DFT results

Q: What does PET-OMAD-S+D3(BJ) (machine-learned potential) give for Ba3SrTa2O9 in P63/mmc (-0.8% biaxial strain in the (10-10) plane)?
A: The cell volume per atom is 15.8 Å³/atom.
Experimentally, unstrained Ba3SrTa2O9 (P63/mmc) has a volume of 16.34 Å³/atom (diffraction).

Q: What does PBE+D3(BJ) give for CuAu-ordered GaAs₀.₅P₀.₅ in P4̄m2 (biaxially strained by -4.5% in the (001) plane)?
A: The cell volume per atom is 20.5 Å³/atom.

Task: estimate the MACE-MPA-0 (machine-learned potential) result for W₂TaN₃ in Amm2 (biaxially strained by +3% in the (100) plane).
Answer: cell volume per atom 10.6 Å³/atom

Task: estimate the GGA-PBE result for Ti₃TaSi₄ in Pmmm.
Answer: cell volume per atom 15.0 Å³/atom

Q: What does r²SCAN+rVV10 give for PbGe₃Se₄ in Pm (biaxially strained by +3% in the (001) plane)?
A: The cell volume per atom is 26.0 Å³/atom.

Q: What does GFN1-xTB (tight binding) give for HfW₃S₈ in P6̄m2 (biaxially strained by -2% in the (0001) plane)?
A: The cell volume per atom is 17.5 Å³/atom.

Task: estimate the GGA-PBEsol result for NbWTi2O8 in P2/m.
Answer: cell volume per atom 10.9 Å³/atom

Q: What does GGA-PBEsol give for RuZrPb₂O₆ in I4mm?
A: The cell volume per atom is 13.2 Å³/atom.

Task: estimate the AM05 result for Ni₃Mg₃As₄ in P4̄3m.
Answer: cell volume per atom 18.1 Å³/atom

Task: estimate the DFT-LDA result for Ta2SiGe in Pmmm.
Answer: cell volume per atom 15.6 Å³/atom

Q: What does GGA-PBE give for Os₄MnC₂P in I4/mcm?
A: The cell volume per atom is 12.4 Å³/atom.

Task: estimate the GGA-PBE result for Sn3As4 in Fd-3m.
Answer: cell volume per atom 28.1 Å³/atom